{"compound": "InGaS3", "space_group": "Cc", "system": "(010) surface, 13.3 Å film", "method": "HSE06@PBE", "ionization potential [eV]": 6.7}
{"compound": "Ga2O3", "system": "(100) film, about 12 Å thick, with In for the outermost Ga", "method": "DFT (LDA)", "ionization potential [eV]": 6.9}
{"compound": "CaBi2 (001) surface", "space_group": "Cmcm", "system": "film 11.3 angstroms in thickness", "method": "rSCAN", "remark": "doubtful: it includes the strain energy of another functional's geometry", "surface energy [J m-2]": 0.5}
{"compound": "Ge7Si5", "space_group": "Cm", "method": "PET-MAD-S 1.6 (machine-learned potential)", "formation energy [eV/atom]": 0.0}
{"compound": "BiVS2Se2", "space_group": "Pm", "system": "sheet, 1-layer-thick film", "method": "vdW-DF-C09", "remark": "doubtful", "average DOS within approximately ±0.2 eV of the Fermi level [states/eV per atom]": 0.258}
{"compound": "B2 MnHg", "system": "neutral V_Hg, periodic cell with 32 atoms", "method": "DFT (PBE)", "average DOS within approximately ±0.4 eV of the Fermi level [states/eV per atom]": 0.636, "total spin magnetic moment of the cell [Bohr magnetons]": 0.001, "largest single-site spin moment (m_max) [Bohr magnetons]": 3.937}
{"compound": "zinc-blende Si0.5Ge0.5 (110) surface", "space_group": "F-43m", "system": "film thickness: 5.9 Å, termination: H", "method": "HSE06@PBE", "electron affinity χ [eV]": 2.9}
{"compound": "ordered Al0.625Ga0.375Te0.5Se0.5", "system": "neutral Al_Ga (next to 1 Al and 3 Se) in a sheet, periodic cell with 32 atoms", "method": "DFT (PBE)", "remark": "doubtful", "ionization potential [eV]": 4.6}
{"compound": "ordered W0.5Mo0.5Se2", "space_group": "Pmma", "method": "HSE06@PBE", "calculated largest gap near EF [eV]": 1.220, "calculated E_gap (HOMO-LUMO) [eV]": 1.220, "expt.": "W0.5Mo0.5Se2 (monolayer, P63/mmc): optical gap = 1.63 eV (monolayer, 12 K, photoluminescence)"}
{"compound": "W3S4Se2", "space_group": "Cm", "system": "neutral V_W (next to 5 S and 1 Se), 27-atom cell, μi = μi(pure element)", "method": "PET-OMat-S (machine-learned potential)", "remark": "doubtful: it includes the strain energy of another functional's geometry", "formation energy E_f [eV]": 5.3}
{"compound": "TiPtSe2Te2", "system": "Bi_Te (next to 3 Ti) in a sheet, sublattice concentration 1/8", "method": "DFT (r2SCAN)", "average DOS within approximately ±0.4 eV of the Fermi level [states/eV per atom]": 0.324}
{"compound": "ordered AlP0.5As0.25Sb0.25", "space_group": "Pmm2", "method": "PET-MAD-S 1.6+D3(BJ) (machine-learned potential)", "transverse sound velocity vt of the polycrystalline aggregate [km s⁻¹]": 3.423, "elastic-constant Debye temperature TD [K]": 399.4}
{"compound": "CdP2 (cadmium diphosphide)", "space_group": "Pna21", "method": "HSE06@PBE", "calculated VBM–CBM gap [eV]": 2.1, "expt.": "CdP2 (P43212): band gap = 2.06 eV (single crystal, 300 K)"}
{"compound": "In2GaTe3", "space_group": "Immm", "method": "MACE-MPA-0 (machine-learned potential)", "softest optical mode frequency at q = 0 (negative if unstable) [1/cm]": 25.75}
{"compound": "Li2TaNbO6", "space_group": "R-3", "system": "(11-20) surface, 7.7 Å film", "method": "DFT (r2SCAN)", "surface energy [J m-2]": 1.3}
{"compound": "ordered Al0.5In0.5GaZnO4", "space_group": "Pm", "method": "PBE+D3(BJ)", "average electron effective mass [m_0]": 0.23}